Calculated properties

According to PBEsol, Ag4Si (Im-3m) has a bulk modulus of 88 GPa.
According to r2SCAN+D3(BJ), cadmium gallium oxide spinel (remark: without LO-TO splitting) has a highest Γ-point phonon frequency of 728 cm⁻¹.
According to BEEF-vdW, MgGa2ZnBa (No. 119) has a density of electronic states g(E) within roughly 0.2 eV on either side of the Fermi level of 0.465 states/eV per atom.
At the HSE06 level, rock-salt HfN (Fm-3m) shows a mean atomic volume of 11.5 Å³ per atom. As measured, it has a volume of 11.53 Å³/atom (diffraction).
At the HISS level, AlAuCu6 (No. 187) shows a theoretical band-gap energy of 0.00 eV.
According to MACE-MPA-0 (machine-learned potential), BiCaBaSbO6 (No. 146) has a bulk modulus of 113 GPa.
According to HLE17, Hf2N2S (Immm) has a theoretical band-gap energy of 2.36 eV.
According to r2SCAN+rVV10, Hf2ZrSSe5 (No. 156) has a unit-cell edge length a of 3.746 Å, a lattice parameter c of 18.43 Å, a crystal density of 6.487 g/cc, an average nearest-neighbor distance ⟨d_NN⟩ of 2.648 Å, a shortest Hf–X distance (X in the first shell) of 2.667 Å and a maximum distance from Hf to its first-shell neighbors of 2.667 Å.